We ran MACE-MPA-0 (machine-learned potential) on ordered Al0.4In0.4Ga0.2P0.6As0.4 (space group Pm, no. 6) and found that its atomic volume is 24 A^3/atom.
When germanium incorporated on the silicon sublattice (site 1 of 2) in HfNbSi2O8 (space group I-4m2, no. 119) (1 in 6) is calculated with GGA-PBE (remark: doubtful: the average over energy may be far from the value at the Fermi level itself, and can even change the other way), the D(E) averaged from about 0.4 eV below to about 0.4 eV above EF is 0.235 states/eV per atom.
We ran SevenNet-0+D3(BJ) (machine-learned potential) on a neutral hydrogen interstitial in NaH6TeO6F (space group R3, no. 146) (30-atom cell, from the pure elements) and found that its energy of formation is -0.4 eV.
We ran HSE06@PBE on Sn substituting for Hf in 1T-HfS2 (space group P-3m1) (1 in 9) and found that its calculated largest energy gap near the Fermi level is 1.102 eV and its calculated gap between the highest occupied and lowest unoccupied levels is 1.102 eV. When undoped HfS2 (1T layered, P-3m1) is measured, the band gap is 2.0 eV.
When HfNiGeSi (space group P21/m, no. 11) is calculated with PET-OMat-S (machine-learned potential), the bulk modulus B0 is 128 GPa.
We ran GGA-PBEsol on InLiO(110) (space group P4/mmm, no. 123) (6.4 Å film) and found that its WF is 3.9 eV.
When aluminum incorporated on the platinum sublattice (next to 6 Se) in PtSSe (space group P3m1, no. 156) (1 in 8) is calculated with r²SCAN (remark: doubtful), the total spin moment per cell is 0.001 μB and the maximum local spin moment is 0.000 μB.
We ran r²SCAN on YRu2Si2(100) (space group I4/mmm, no. 139) (4.1 Å film) and found that its D(E) averaged from about 0.2 eV below to about 0.2 eV above EF is 0.845 states/eV per atom.
When the (010) surface of FeNiB2 (space group Pmn21) (5.2 Å film) is calculated with GGA-PBEsol (remark: doubtful: it includes the strain energy of another functional's geometry), the surface energy is 2.8 J m⁻².
When TiTa2(0001) (space group P-3m1, no. 164) (5.7 Å film) is calculated with vdW-DF2, the WF is 3.5 eV.
We ran GGA-PBE on ordered Sc0.6Al0.4N(100) (space group C2/m, no. 12) (10.4 Å film) and found that its surface energy is 1.8 J m⁻².
When a neutral Ru vacancy in Ru3RhAl4 (space group Im-3m) (32-atom cell, from the pure elements) is calculated with GGA-PBEsol, the energy of formation is 1.7 eV.
When ordered Na0.75Li0.25NbO3 (space group C2, no. 5) is calculated with GGA-PBEsol, the calculated bandgap energy is 3.8 eV.
We ran GGA-PBEsol on ordered Ba0.5SrCa1.5Hg2 (space group Pm, no. 6) and found that its mean Sr–neighbor distance (6 nearest neighbors) is 3.379 Å and its mean Ba–neighbor distance (6 nearest neighbors) is 3.485 Å.
When a neutral P vacancy (site 2 of 4) in In5P4As (space group Cm) (30-atom cell, from the pure elements) is calculated with DFT-LDA (remark: doubtful: it includes the strain energy of another functional's geometry), the energy of formation is 2.9 eV.
When the (110) surface of diamond-cubic Ge (space group Fd-3m) (14.3 Å film, hydrogen-capped) is calculated with GGA-PBE, the ionisation energy is 4.3 eV.